Computed values

KPuO4 (C2/c, No. 15) by hybrid DFT (HSE06) => calculated band gap E_g 3.23 eV
K2Hg3Si2S8 (C2, No. 5) by hybrid DFT (HSE06) => calculated band gap E_g 2.43 eV
KNa4Cu3F12 (Im-3, No. 204) by hybrid DFT (HSE06) => calculated band gap E_g 0.00 eV
gadolinium orthogallate (GdGaO3) (Pnma, No. 62) by hybrid DFT (HSE06) => calculated band gap E_g 5.72 eV
Cs2LiNpBr6 (Fm-3m, No. 225) by hybrid DFT (HSE06) => calculated band gap E_g 3.69 eV
Cs3Cd2GeCl9 (P-3m1) by hybrid DFT (HSE06) => calculated band gap E_g 2.49 eV
BGGS (BaGa2GeS6) (C2/c, No. 15) by hybrid DFT (HSE06) => calculated band gap E_g 3.17 eV [lab value: BaGa2GeS6 (alloy, R3): band gap = 3.23 eV]
Rh2CuGa (Fm-3m) by DFT (r2SCAN) => calculated band gap E_g 0.00 eV
Ca2Sn3 (P4/mbm, No. 127) by DFT (r2SCAN) => calculated band gap E_g 0.00 eV
Li4CoFeO6 (P1, No. 1) by hybrid DFT (HSE06) => calculated band gap E_g 2.00 eV
SrPbAc2O6 (R3, No. 146) by hybrid DFT (HSE06) => calculated band gap E_g 3.45 eV
RbKP3 (Fmmm) by hybrid DFT (HSE06) => calculated band gap E_g 1.31 eV